Simulation summary

LiMgFeO3 (space group Imm2), -0.75% uniaxial strain along [001] by LDA+U => largest spin moment on one atom 3.981 μB
orthorhombic copper manganese tin sulfide (space group Aem2), keeping the Cu2HgSnS4 lattice by hybrid DFT (HSE06) => largest spin moment on one atom 4.442 μB [observed: unstrained Cu2MnSnS4 (I-42m): ordered moment 4.28 μB (single crystal, for Mn, 2 K, single-crystal neutron diffraction)]
trigonal plutonium(III) oxysulfide (space group P-3m1), +0.8% strain applied along the [0001] axis by WC => largest spin moment on one atom 4.583 μB
trigonal KNaMnCl6 (space group P312) by SCAN+rVV10 => largest spin moment on one atom 2.938 μB
hexagonal Mn5CuBi3 (space group P63/mcm) by DFT-PBE => largest spin moment on one atom 3.440 μB
tetragonal V2GaS4 (space group I41/amd), -1% strain applied along the [110] axis by hybrid DFT (HSE06) => largest spin moment on one atom 2.066 μB
tetragonal potassium oxopentachloromolybdate(V) (space group I4mm) by HLE17 => largest spin moment on one atom 0.983 μB
BiFeO3 (space group P4mm) by B3PW91 => largest spin moment on one atom 4.026 μB [observed: BiFeO3 (R3c): ordered moment 3.9 μB (for Fe, give or take 0.2, including the spin that spreads onto neighbouring oxygen, at 5 K, by inelastic neutron scattering, on a single crystal)]
RbMnSb (space group P4/nmm) by DFT (LDA) => largest spin moment on one atom 3.564 μB, magnetocrystalline anisotropy (positive for an easy axis) 0.165 meV/atom, magnetocrystalline anisotropy per volume (positive for an easy axis) 0.891 MJ/m³, orbital moment of the most magnetic element 0.055 μB [observed: ordered moment 4.22 μB (for Mn, at 9.9 K, by neutron diffraction)]
tetragonal MnCo2InN (space group P4/mmm), uniaxially strained by +1.6% along [001], zero transverse strain by hybrid DFT (HSE06) => largest spin moment on one atom 3.688 μB
monoclinic Cu2NiSnO4 (space group P2/m), AFM ↑↓↑↓ by DFT (r2SCAN) => largest spin moment on one atom 1.631 μB, energy relative to the parallel start -5.528 meV per Ni atom
Ba3Fe2SnO9 (space group P-3m1) by M06-SX => largest spin moment on one atom 3.910 μB